Relaxed structures from a DFT study of Pd on Mo's site in MoSe2 (P63/mmc)

They can include metastable forms and reference structures, such as a clean host or a free molecule. Learned potentials proposed many of the starting structures, and made any amorphous part.

A periodic cell (Mo37PdSe76, charge -1, atomic moments summing to 0.9 μB), relaxed in r2SCAN+rVV10:
114
Lattice="-11.5687 -8.5875 0 -13.2214 5.725 0 -6.6107 0 -13.0926" pbc="T T T"
Se -16.355 -7.713 -11.576
Se -8.436 0.91 -11.555
Se -24.781 -4.774 -11.471
Se -26.391 -1.926 -11.505
Se -23.134 -1.893 -11.466
Se -13.266 -1.914 -11.469
Se -9.994 -1.943 -11.508
Se -14.9 0.944 -11.478
Se -11.637 0.943 -11.506
Se -24.825 0.953 -11.468
Se -21.507 0.965 -11.481
Se -18.202 0.953 -11.472
Se -19.853 3.824 -11.494
Se -16.482 3.768 -11.51
Se -21.487 -4.728 -11.448
Se -14.932 -4.746 -11.436
Se -19.843 -1.911 -11.441
Se -16.566 -1.918 -11.441
Se -18.21 -4.889 -11.27
Pd -18.169 -7.287 -10.01
Mo -8.373 -0.968 -9.864
Mo -18.101 4.742 -9.868
Mo -14.765 -6.679 -9.832
Mo -26.439 -3.828 -9.823
Mo -23.151 -3.797 -9.8
Mo -13.247 -3.811 -9.801
Mo -24.79 -0.956 -9.809
Mo -11.606 -0.958 -9.821
Mo -21.497 -0.917 -9.804
Mo -18.2 -0.93 -9.787
Mo -14.901 -0.939 -9.805
Mo -23.166 1.912 -9.818
Mo -19.856 1.925 -9.83
Mo -16.541 1.906 -9.817
Mo -13.25 1.896 -9.815
Mo -10.059 1.949 -9.828
Mo -19.889 -3.767 -9.729
Mo -16.552 -3.768 -9.725
Se -16.494 -7.621 -8.252
Se -8.297 1.01 -8.274
Se -9.954 -1.904 -8.157
Se -21.501 0.991 -8.153
Se -18.211 0.991 -8.151
Se -16.522 3.81 -8.157
Se -13.235 3.811 -8.155
Se -19.852 3.868 -8.217
Se -21.53 -4.764 -8.124
Se -14.889 -4.781 -8.137
Se -11.587 -4.767 -8.15
Se -26.416 -1.931 -8.137
Se -23.142 -1.887 -8.142
Se -16.542 -1.851 -8.113
Se -13.249 -1.904 -8.149
Se -19.865 -1.847 -8.114
Se -11.619 0.94 -8.138
Se -14.899 0.962 -8.146
Se -18.21 -4.607 -8.007
Se -18.177 -6.677 -4.937
Se -14.871 -6.678 -4.93
Se -11.567 -6.678 -4.925
Se -23.137 -3.814 -4.929
Se -19.832 -3.816 -4.937
Se -16.522 -3.815 -4.935
Se -13.219 -3.816 -4.927
Se -9.918 -3.816 -4.929
Se -21.487 -0.953 -4.929
Se -18.178 -0.954 -4.933
Se -14.869 -0.955 -4.928
Se -11.568 -0.956 -4.928
Se -8.264 -0.952 -4.935
Se -4.957 -0.951 -4.937
Se -19.833 1.91 -4.934
Se -16.525 1.908 -4.932
Se -13.22 1.908 -4.929
Se -9.914 1.907 -4.934
Se -14.873 4.772 -4.93
Mo -13.22 -7.633 -3.267
Mo -21.482 -4.771 -3.272
Mo -18.177 -4.767 -3.277
Mo -14.872 -4.768 -3.268
Mo -11.568 -4.77 -3.266
Mo -8.264 -4.767 -3.271
Mo -23.137 -1.908 -3.265
Mo -19.831 -1.909 -3.273
Mo -16.525 -1.908 -3.271
Mo -13.218 -1.91 -3.265
Mo -9.915 -1.908 -3.269
Mo -6.611 -1.907 -3.275
Mo -18.18 0.955 -3.273
Mo -14.873 0.954 -3.27
Mo -11.567 0.953 -3.271
Mo -8.261 0.954 -3.274
Mo -4.958 0.956 -3.274
Mo -16.528 3.817 -3.273
Mo -13.221 3.816 -3.27
Se -14.877 -6.677 -1.612
Se -11.568 -6.679 -1.602
Se -23.135 -3.821 -1.611
Se -19.829 -3.817 -1.614
Se -16.527 -3.815 -1.61
Se -13.218 -3.818 -1.602
Se -9.917 -3.816 -1.604
Se -6.611 -3.814 -1.612
Se -21.479 -0.95 -1.612
Se -18.178 -0.953 -1.613
Se -14.873 -0.955 -1.608
Se -11.566 -0.954 -1.606
Se -8.261 -0.953 -1.612
Se -4.959 -0.953 -1.615
Se -16.528 1.908 -1.613
Se -13.22 1.908 -1.61
Se -9.913 1.907 -1.614
Se -6.61 1.912 -1.615
Se -14.876 4.768 -1.61

A periodic cell (Mo37PdSe76, charge +1, atomic moments summing to 0.9 μB), relaxed in r2SCAN+rVV10:
114
Lattice="-11.5687 -8.5875 0 -13.2214 5.725 0 -6.6107 0 -13.0926" pbc="T T T"
Se -29.544 -2.05 -11.611
Se -24.753 -4.792 -11.482
Se -26.382 -1.941 -11.489
Se -23.121 -1.912 -11.473
Se -13.222 -1.94 -11.472
Se -9.937 -1.947 -11.507
Se -24.799 0.944 -11.474
Se -21.483 0.947 -11.486
Se -18.168 0.929 -11.48
Se -14.852 0.922 -11.48
Se -11.578 0.926 -11.499
Se -8.341 0.904 -11.544
Se -16.452 3.734 -11.514
Se -19.82 3.785 -11.506
Se -14.923 -4.785 -11.434
Se -21.458 -4.749 -11.445
Se -19.82 -1.911 -11.449
Se -16.528 -1.931 -11.441
Se -18.196 -4.842 -11.306
Pd -18.059 -7.176 -10.023
Mo -8.295 -0.981 -9.862
Mo -18.091 4.709 -9.871
Mo -14.825 -6.738 -9.832
Mo -26.412 -3.858 -9.828
Mo -23.13 -3.817 -9.803
Mo -13.229 -3.841 -9.803
Mo -24.773 -0.961 -9.814
Mo -14.854 -0.964 -9.807
Mo -11.557 -0.975 -9.822
Mo -21.485 -0.937 -9.809
Mo -18.171 -0.947 -9.79
Mo -23.135 1.901 -9.822
Mo -19.822 1.897 -9.833
Mo -16.505 1.876 -9.821
Mo -13.204 1.889 -9.819
Mo -9.971 1.92 -9.827
Mo -19.852 -3.758 -9.725
Mo -16.561 -3.784 -9.723
Se -8.21 1.003 -8.264
Se -16.456 -7.694 -8.212
Se -11.561 -4.78 -8.152
Se -26.405 -1.948 -8.162
Se -9.9 -1.913 -8.16
Se -14.851 0.942 -8.152
Se -21.476 0.968 -8.156
Se -19.817 3.825 -8.208
Se -16.49 3.775 -8.162
Se -13.206 3.793 -8.151
Se -21.498 -4.778 -8.126
Se -14.887 -4.816 -8.14
Se -23.128 -1.904 -8.145
Se -16.504 -1.86 -8.117
Se -13.206 -1.93 -8.15
Se -19.847 -1.838 -8.111
Se -11.563 0.924 -8.149
Se -18.175 0.967 -8.15
Se -18.199 -4.558 -7.982
Se -18.177 -6.676 -4.933
Se -14.873 -6.68 -4.931
Se -11.568 -6.679 -4.928
Se -23.137 -3.815 -4.93
Se -19.834 -3.814 -4.931
Se -16.523 -3.814 -4.931
Se -13.221 -3.816 -4.929
Se -9.917 -3.815 -4.931
Se -21.486 -0.953 -4.929
Se -18.178 -0.953 -4.93
Se -14.872 -0.955 -4.929
Se -11.569 -0.954 -4.93
Se -8.264 -0.951 -4.935
Se -4.958 -0.953 -4.935
Se -19.833 1.91 -4.933
Se -16.527 1.908 -4.932
Se -13.221 1.907 -4.931
Se -9.913 1.906 -4.933
Se -14.874 4.772 -4.931
Mo -13.22 -7.633 -3.27
Mo -21.483 -4.772 -3.273
Mo -18.177 -4.767 -3.275
Mo -14.872 -4.769 -3.271
Mo -11.568 -4.77 -3.27
Mo -8.265 -4.767 -3.273
Mo -23.137 -1.908 -3.269
Mo -19.831 -1.906 -3.273
Mo -16.525 -1.907 -3.27
Mo -13.219 -1.909 -3.27
Mo -9.914 -1.907 -3.273
Mo -6.611 -1.907 -3.276
Mo -18.18 0.956 -3.273
Mo -14.873 0.954 -3.272
Mo -11.567 0.954 -3.273
Mo -8.26 0.955 -3.273
Mo -4.957 0.955 -3.273
Mo -16.527 3.817 -3.274
Mo -13.221 3.816 -3.274
Se -14.875 -6.678 -1.615
Se -11.567 -6.678 -1.609
Se -23.137 -3.822 -1.617
Se -19.831 -3.816 -1.616
Se -16.525 -3.816 -1.612
Se -13.218 -3.817 -1.609
Se -9.918 -3.815 -1.61
Se -6.613 -3.814 -1.615
Se -18.179 -0.952 -1.614
Se -14.872 -0.954 -1.611
Se -11.567 -0.954 -1.612
Se -8.262 -0.954 -1.614
Se -4.96 -0.954 -1.616
Se -21.481 -0.95 -1.615
Se -16.528 1.909 -1.616
Se -13.22 1.908 -1.614
Se -9.914 1.906 -1.616
Se -6.61 1.911 -1.615
Se -14.875 4.769 -1.615

A periodic cell (Mo37PdSe76, charge -2), relaxed in r2SCAN+rVV10:
114
Lattice="-11.5687 -8.5875 0 -13.2214 5.725 0 -6.6107 0 -13.0926" pbc="T T T"
Se -16.409 -7.629 -11.471
Se -24.78 -4.773 -11.473
Se -18.186 -4.779 -11.473
Se -21.492 -4.742 -11.477
Se -14.866 -4.749 -11.475
Se -26.384 -1.92 -11.508
Se -23.115 -1.89 -11.479
Se -19.828 -1.9 -11.479
Se -16.538 -1.911 -11.482
Se -13.242 -1.9 -11.477
Se -9.961 -1.921 -11.496
Se -11.625 0.945 -11.511
Se -24.789 0.956 -11.474
Se -21.48 0.977 -11.482
Se -18.19 0.966 -11.475
Se -14.891 0.953 -11.484
Se -8.369 0.969 -11.466
Se -16.488 3.8 -11.495
Se -19.837 3.857 -11.454
Pd -18.176 -7.313 -9.826
Mo -14.724 -6.643 -9.819
Mo -26.425 -3.818 -9.819
Mo -23.133 -3.796 -9.819
Mo -19.875 -3.789 -9.817
Mo -16.49 -3.791 -9.817
Mo -13.22 -3.801 -9.818
Mo -24.77 -0.962 -9.818
Mo -8.371 -0.959 -9.821
Mo -21.47 -0.921 -9.818
Mo -18.181 -0.946 -9.819
Mo -14.898 -0.94 -9.819
Mo -11.591 -0.949 -9.819
Mo -23.143 1.915 -9.819
Mo -19.837 1.927 -9.82
Mo -16.527 1.912 -9.819
Mo -13.24 1.893 -9.819
Mo -10.065 1.95 -9.82
Mo -18.08 4.763 -9.821
Se -16.415 -7.627 -8.173
Se -18.183 -4.771 -8.154
Se -11.567 -4.769 -8.163
Se -21.494 -4.743 -8.16
Se -14.866 -4.75 -8.162
Se -23.114 -1.89 -8.158
Se -19.828 -1.899 -8.158
Se -16.537 -1.909 -8.154
Se -13.241 -1.899 -8.161
Se -21.479 0.977 -8.156
Se -18.189 0.968 -8.163
Se -14.891 0.954 -8.154
Se -8.365 0.974 -8.181
Se -13.211 3.815 -8.165
Se -19.837 3.859 -8.187
Se -26.385 -1.92 -8.129
Se -9.959 -1.919 -8.144
Se -11.624 0.945 -8.128
Se -16.489 3.801 -8.145
Se -18.178 -6.679 -4.941
Se -14.871 -6.678 -4.933
Se -11.568 -6.676 -4.928
Se -23.138 -3.814 -4.932
Se -19.831 -3.818 -4.944
Se -16.527 -3.819 -4.944
Se -13.219 -3.816 -4.931
Se -9.919 -3.817 -4.928
Se -21.487 -0.954 -4.933
Se -18.179 -0.954 -4.939
Se -14.87 -0.956 -4.932
Se -11.569 -0.957 -4.928
Se -8.266 -0.955 -4.935
Se -4.956 -0.953 -4.937
Se -19.833 1.909 -4.935
Se -16.525 1.908 -4.933
Se -13.221 1.91 -4.93
Se -9.916 1.908 -4.934
Se -14.872 4.772 -4.93
Mo -13.22 -7.632 -3.269
Mo -21.483 -4.769 -3.274
Mo -18.177 -4.768 -3.281
Mo -14.873 -4.767 -3.273
Mo -11.569 -4.768 -3.265
Mo -8.263 -4.77 -3.273
Mo -23.136 -1.907 -3.269
Mo -19.831 -1.909 -3.277
Mo -16.527 -1.911 -3.278
Mo -13.22 -1.912 -3.267
Mo -9.915 -1.909 -3.268
Mo -6.61 -1.907 -3.275
Mo -18.179 0.955 -3.275
Mo -14.873 0.955 -3.271
Mo -11.569 0.955 -3.272
Mo -8.262 0.953 -3.276
Mo -4.958 0.955 -3.276
Mo -16.526 3.818 -3.273
Mo -13.221 3.818 -3.268
Se -14.876 -6.677 -1.613
Se -11.567 -6.678 -1.605
Se -23.135 -3.816 -1.609
Se -19.829 -3.817 -1.618
Se -16.528 -3.815 -1.614
Se -13.22 -3.819 -1.602
Se -9.917 -3.818 -1.602
Se -6.61 -3.815 -1.613
Se -21.481 -0.955 -1.612
Se -18.178 -0.955 -1.617
Se -14.877 -0.956 -1.613
Se -11.568 -0.954 -1.607
Se -8.261 -0.954 -1.612
Se -4.959 -0.953 -1.614
Se -16.527 1.908 -1.614
Se -13.22 1.909 -1.609
Se -9.913 1.909 -1.615
Se -6.61 1.911 -1.618
Se -14.875 4.773 -1.608

A periodic cell (Mo37PdSe76), relaxed in r2SCAN+rVV10:
114
Lattice="-11.5687 -8.5875 0 -13.2214 5.725 0 -6.6107 0 -13.0926" pbc="T T T"
Se -18.194 -4.539 -11.612
Se -24.797 -4.794 -11.472
Se -21.497 -4.787 -11.495
Se -13.223 -1.96 -11.469
Se -23.15 -1.927 -11.482
Se -16.513 -1.876 -11.489
Se -9.931 -1.949 -11.494
Se -19.859 -1.829 -11.51
Se -24.804 0.919 -11.469
Se -14.864 0.937 -11.475
Se -11.611 0.909 -11.502
Se -8.347 0.861 -11.536
Se -21.498 0.954 -11.469
Se -18.171 0.958 -11.474
Se -19.797 3.779 -11.453
Se -14.902 -4.845 -11.438
Se -26.46 -1.943 -11.437
Se -16.529 3.798 -11.441
Se -16.643 -7.628 -11.26
Pd -18.624 -6.328 -10.011
Mo -19.833 -3.727 -9.87
Mo -9.958 1.837 -9.857
Mo -26.427 -3.855 -9.785
Mo -13.231 -3.866 -9.802
Mo -23.137 -3.839 -9.828
Mo -16.514 -3.77 -9.832
Mo -8.255 -1.083 -9.817
Mo -24.78 -0.982 -9.805
Mo -21.504 -0.957 -9.82
Mo -14.862 -0.971 -9.816
Mo -11.571 -0.982 -9.819
Mo -18.183 -0.945 -9.823
Mo -23.159 1.891 -9.809
Mo -19.828 1.88 -9.799
Mo -16.504 1.873 -9.804
Mo -13.213 1.882 -9.814
Mo -14.868 -6.766 -9.727
Mo -18.166 4.681 -9.723
Se -8.189 0.927 -8.276
Se -21.454 -4.801 -8.21
Se -18.186 -4.695 -8.216
Se -23.131 -1.942 -8.152
Se -19.845 -1.885 -8.16
Se -16.526 -1.893 -8.159
Se -13.219 -1.945 -8.155
Se -11.56 0.921 -8.154
Se -14.91 -4.798 -8.143
Se -11.576 -4.803 -8.141
Se -26.392 -1.954 -8.117
Se -9.931 -1.936 -8.139
Se -21.503 0.935 -8.15
Se -18.171 0.935 -8.144
Se -14.852 0.924 -8.147
Se -16.482 3.742 -8.11
Se -19.842 3.755 -8.111
Se -13.191 3.784 -8.146
Se -16.383 -7.776 -7.997
Se -18.177 -6.679 -4.933
Se -14.872 -6.68 -4.932
Se -11.568 -6.678 -4.926
Se -23.136 -3.815 -4.929
Se -19.831 -3.816 -4.931
Se -16.528 -3.816 -4.931
Se -13.221 -3.818 -4.93
Se -9.914 -3.818 -4.928
Se -21.485 -0.955 -4.928
Se -18.18 -0.956 -4.927
Se -14.875 -0.954 -4.931
Se -11.567 -0.952 -4.933
Se -8.261 -0.951 -4.933
Se -4.959 -0.959 -4.93
Se -19.831 1.906 -4.927
Se -16.527 1.907 -4.928
Se -13.22 1.911 -4.929
Se -9.913 1.91 -4.934
Se -14.873 4.772 -4.928
Mo -13.22 -7.632 -3.268
Mo -21.484 -4.769 -3.271
Mo -18.179 -4.771 -3.271
Mo -14.875 -4.771 -3.271
Mo -11.568 -4.769 -3.267
Mo -8.261 -4.774 -3.269
Mo -23.136 -1.907 -3.268
Mo -19.832 -1.909 -3.268
Mo -16.527 -1.908 -3.27
Mo -13.221 -1.906 -3.274
Mo -9.914 -1.906 -3.274
Mo -6.61 -1.91 -3.268
Mo -18.178 0.953 -3.268
Mo -14.872 0.955 -3.271
Mo -11.566 0.956 -3.272
Mo -8.261 0.956 -3.272
Mo -4.956 0.952 -3.275
Mo -16.527 3.815 -3.27
Mo -13.218 3.818 -3.27
Se -14.876 -6.68 -1.612
Se -11.568 -6.677 -1.606
Se -23.135 -3.813 -1.607
Se -19.833 -3.818 -1.609
Se -16.527 -3.817 -1.611
Se -13.225 -3.812 -1.614
Se -9.911 -3.813 -1.614
Se -6.611 -3.819 -1.608
Se -21.486 -0.957 -1.604
Se -18.18 -0.956 -1.608
Se -14.874 -0.953 -1.613
Se -11.567 -0.953 -1.615
Se -8.263 -0.952 -1.613
Se -4.958 -0.955 -1.611
Se -16.525 1.907 -1.61
Se -13.219 1.909 -1.612
Se -9.914 1.91 -1.612
Se -6.609 1.908 -1.614
Se -14.872 4.769 -1.612

A periodic cell (Mo37PdSe76), relaxed in r2SCAN+rVV10:
114
Lattice="-11.5687 -8.5875 0 -13.2214 5.725 0 -6.6107 0 -13.0926" pbc="T T T"
Se -16.527 -7.704 -11.487
Se -24.803 -4.778 -11.483
Se -21.499 -4.77 -11.46
Se -14.947 -4.805 -11.463
Se -18.222 -4.574 -11.53
Se -26.451 -1.929 -11.485
Se -23.171 -1.914 -11.486
Se -16.543 -1.855 -11.48
Se -13.244 -1.929 -11.478
Se -9.949 -1.914 -11.495
Se -19.881 -1.828 -11.492
Se -24.834 0.945 -11.486
Se -11.595 0.94 -11.492
Se -21.537 0.965 -11.481
Se -18.196 0.97 -11.487
Se -14.877 0.955 -11.485
Se -19.847 3.774 -11.498
Se -16.531 3.786 -11.494
Se -8.249 0.934 -11.436
Mo -14.91 -6.766 -9.831
Pd -18.624 -6.268 -9.802
Mo -26.458 -3.833 -9.824
Mo -23.165 -3.814 -9.819
Mo -13.265 -3.843 -9.822
Mo -19.858 -3.699 -9.816
Mo -16.568 -3.749 -9.82
Mo -8.262 -1.055 -9.819
Mo -24.811 -0.959 -9.822
Mo -11.591 -0.958 -9.82
Mo -21.537 -0.933 -9.821
Mo -18.21 -0.915 -9.82
Mo -14.88 -0.945 -9.82
Mo -23.191 1.915 -9.821
Mo -19.86 1.897 -9.823
Mo -16.525 1.898 -9.821
Mo -13.23 1.905 -9.82
Mo -9.966 1.861 -9.817
Mo -18.201 4.683 -9.83
Se -16.549 -7.689 -8.188
Se -21.502 -4.768 -8.175
Se -14.945 -4.81 -8.185
Se -11.614 -4.781 -8.158
Se -26.458 -1.927 -8.165
Se -23.173 -1.912 -8.156
Se -16.542 -1.854 -8.16
Se -13.244 -1.931 -8.164
Se -8.263 0.928 -8.188
Se -21.536 0.966 -8.162
Se -18.197 0.972 -8.156
Se -14.878 0.956 -8.157
Se -19.841 3.776 -8.15
Se -16.536 3.792 -8.155
Se -13.238 3.812 -8.159
Se -18.222 -4.559 -8.094
Se -9.949 -1.917 -8.145
Se -19.883 -1.823 -8.146
Se -11.599 0.939 -8.146
Se -18.176 -6.677 -4.935
Se -14.874 -6.681 -4.938
Se -11.566 -6.679 -4.931
Se -23.136 -3.815 -4.933
Se -19.835 -3.812 -4.929
Se -16.524 -3.815 -4.931
Se -13.222 -3.819 -4.933
Se -9.915 -3.817 -4.932
Se -21.485 -0.953 -4.929
Se -18.179 -0.954 -4.929
Se -14.875 -0.954 -4.934
Se -11.567 -0.954 -4.936
Se -8.26 -0.953 -4.934
Se -4.957 -0.954 -4.936
Se -19.831 1.907 -4.93
Se -16.527 1.909 -4.933
Se -13.22 1.91 -4.934
Se -9.914 1.91 -4.936
Se -14.874 4.772 -4.934
Mo -13.221 -7.632 -3.274
Mo -21.486 -4.77 -3.272
Mo -18.178 -4.769 -3.274
Mo -14.874 -4.774 -3.273
Mo -11.568 -4.769 -3.273
Mo -8.263 -4.772 -3.271
Mo -23.135 -1.908 -3.27
Mo -19.833 -1.906 -3.269
Mo -16.525 -1.908 -3.271
Mo -13.221 -1.907 -3.277
Mo -9.915 -1.907 -3.276
Mo -6.609 -1.908 -3.273
Mo -18.178 0.954 -3.272
Mo -14.873 0.955 -3.275
Mo -11.567 0.955 -3.276
Mo -8.261 0.956 -3.276
Mo -4.955 0.954 -3.276
Mo -16.526 3.818 -3.274
Mo -13.219 3.818 -3.275
Se -14.872 -6.681 -1.613
Se -11.568 -6.677 -1.612
Se -23.137 -3.816 -1.61
Se -19.833 -3.817 -1.612
Se -16.525 -3.818 -1.613
Se -13.223 -3.814 -1.616
Se -9.915 -3.813 -1.614
Se -6.61 -3.817 -1.612
Se -21.486 -0.955 -1.606
Se -18.178 -0.953 -1.611
Se -14.872 -0.952 -1.615
Se -11.567 -0.954 -1.618
Se -8.262 -0.953 -1.616
Se -4.957 -0.953 -1.614
Se -16.525 1.91 -1.614
Se -13.22 1.908 -1.617
Se -9.915 1.908 -1.616
Se -6.608 1.909 -1.617
Se -14.873 4.773 -1.615

A periodic cell (Mo17PdSe36), relaxed in r2SCAN+rVV10 with forces of up to 0.12 eV/Å left:
54
Lattice="9.916 0 0 4.958 8.5875 0 0 0 13.0926" pbc="T T T"
Se 8.297 6.703 1.53
Se 1.722 0.862 1.609
Se 4.99 0.955 1.606
Se 3.287 3.808 1.633
Se 6.612 3.808 1.616
Se 9.874 3.945 1.607
Se 4.95 6.666 1.608
Se 11.577 6.707 1.598
Se 8.287 0.952 1.658
Mo 3.341 1.851 3.269
Mo 6.59 1.909 3.283
Pd 10.429 2.214 3.261
Mo 4.958 4.763 3.273
Mo 11.536 4.838 3.271
Mo 8.17 4.906 3.275
Mo 6.669 7.481 3.268
Mo 9.91 7.634 3.273
Mo 13.215 7.596 3.272
Se 1.709 0.864 4.919
Se 8.26 0.943 4.922
Se 4.979 0.953 4.944
Se 3.284 3.805 4.909
Se 6.61 3.813 4.936
Se 9.874 3.937 4.93
Se 4.952 6.668 4.935
Se 11.576 6.705 4.945
Se 8.293 6.707 5.013
Se 3.308 1.909 8.16
Se 6.616 1.908 8.156
Se 9.919 1.909 8.16
Se 4.957 4.77 8.163
Se 8.264 4.771 8.162
Se 11.572 4.773 8.159
Se 6.611 7.635 8.164
Se 9.921 7.638 8.164
Se 13.223 7.639 8.158
Mo 1.661 0.961 9.82
Mo 4.968 0.964 9.818
Mo 8.27 0.959 9.818
Mo 3.31 3.821 9.819
Mo 6.617 3.819 9.819
Mo 9.924 3.824 9.817
Mo 4.962 6.686 9.818
Mo 8.27 6.685 9.819
Mo 11.58 6.685 9.819
Se 3.309 1.909 11.479
Se 6.617 1.906 11.479
Se 9.918 1.911 11.477
Se 4.958 4.77 11.475
Se 8.265 4.771 11.473
Se 11.571 4.772 11.477
Se 6.611 7.634 11.475
Se 9.923 7.635 11.473
Se 13.223 7.638 11.48

A periodic cell (Mo37PdSe76, charge -1, atomic moments summing to 0.9 μB), relaxed in r2SCAN+rVV10:
114
Lattice="-11.5687 -8.5875 0 -13.2214 5.725 0 -6.6107 0 -13.0926" pbc="T T T"
Se -24.811 -4.786 -11.473
Se -21.501 -4.791 -11.476
Se -18.185 -4.598 -11.545
Se -9.974 -1.959 -11.499
Se -26.474 -1.938 -11.453
Se -23.162 -1.929 -11.48
Se -16.536 -1.852 -11.503
Se -13.254 -1.944 -11.47
Se -19.868 -1.843 -11.5
Se -8.361 0.849 -11.507
Se -24.827 0.918 -11.473
Se -11.634 0.915 -11.499
Se -21.521 0.952 -11.471
Se -18.195 0.967 -11.474
Se -14.889 0.954 -11.479
Se -19.832 3.787 -11.461
Se -16.552 3.809 -11.457
Se -16.617 -7.633 -11.355
Se -14.91 -4.826 -11.446
Pd -18.72 -6.346 -9.928
Mo -14.877 -6.736 -9.763
Mo -13.248 -3.851 -9.808
Mo -26.454 -3.844 -9.797
Mo -23.156 -3.834 -9.823
Mo -19.839 -3.725 -9.846
Mo -16.502 -3.717 -9.828
Mo -8.311 -1.093 -9.82
Mo -24.802 -0.986 -9.809
Mo -21.519 -0.955 -9.819
Mo -11.604 -0.981 -9.819
Mo -18.2 -0.936 -9.821
Mo -14.891 -0.948 -9.816
Mo -9.993 1.826 -9.842
Mo -23.188 1.884 -9.812
Mo -19.857 1.889 -9.807
Mo -16.527 1.893 -9.809
Mo -13.24 1.892 -9.815
Mo -18.197 4.695 -9.763
Se -21.477 -4.8 -8.2
Se -14.915 -4.794 -8.154
Se -18.177 -4.691 -8.202
Se -23.151 -1.938 -8.153
Se -19.859 -1.875 -8.155
Se -13.251 -1.933 -8.159
Se -21.524 0.941 -8.154
Se -8.267 0.89 -8.235
Se -18.195 0.954 -8.152
Se -13.221 3.796 -8.151
Se -16.469 -7.718 -8.062
Se -11.602 -4.805 -8.146
Se -26.434 -1.944 -8.132
Se -16.544 -1.864 -8.141
Se -9.972 -1.949 -8.136
Se -14.881 0.946 -8.148
Se -11.604 0.921 -8.15
Se -19.861 3.773 -8.133
Se -16.525 3.776 -8.128
Se -18.177 -6.677 -4.935
Se -14.874 -6.68 -4.937
Se -11.567 -6.678 -4.928
Se -23.136 -3.815 -4.931
Se -19.832 -3.814 -4.931
Se -16.526 -3.816 -4.931
Se -13.221 -3.819 -4.93
Se -9.915 -3.817 -4.929
Se -21.485 -0.955 -4.929
Se -18.18 -0.955 -4.928
Se -14.874 -0.954 -4.931
Se -11.568 -0.953 -4.933
Se -8.262 -0.952 -4.934
Se -4.958 -0.955 -4.937
Se -19.831 1.906 -4.93
Se -16.527 1.908 -4.932
Se -13.22 1.911 -4.931
Se -9.913 1.911 -4.934
Se -14.873 4.772 -4.931
Mo -13.221 -7.631 -3.271
Mo -21.485 -4.768 -3.271
Mo -18.178 -4.769 -3.272
Mo -14.873 -4.772 -3.27
Mo -11.567 -4.77 -3.268
Mo -8.262 -4.773 -3.27
Mo -23.136 -1.908 -3.268
Mo -19.833 -1.908 -3.268
Mo -16.526 -1.908 -3.27
Mo -13.221 -1.907 -3.273
Mo -9.915 -1.906 -3.273
Mo -6.609 -1.909 -3.271
Mo -18.178 0.954 -3.27
Mo -14.872 0.956 -3.272
Mo -11.567 0.956 -3.273
Mo -8.261 0.956 -3.274
Mo -4.955 0.953 -3.276
Mo -16.527 3.817 -3.273
Mo -13.218 3.819 -3.271
Se -14.875 -6.68 -1.611
Se -11.568 -6.678 -1.607
Se -23.136 -3.813 -1.606
Se -19.832 -3.817 -1.609
Se -16.526 -3.817 -1.61
Se -13.222 -3.814 -1.611
Se -9.912 -3.814 -1.612
Se -6.61 -3.818 -1.61
Se -21.487 -0.955 -1.604
Se -18.179 -0.954 -1.609
Se -14.873 -0.952 -1.613
Se -11.567 -0.952 -1.614
Se -8.262 -0.952 -1.614
Se -4.957 -0.954 -1.613
Se -16.525 1.909 -1.612
Se -13.219 1.91 -1.612
Se -9.914 1.91 -1.613
Se -6.609 1.908 -1.615
Se -14.873 4.771 -1.613
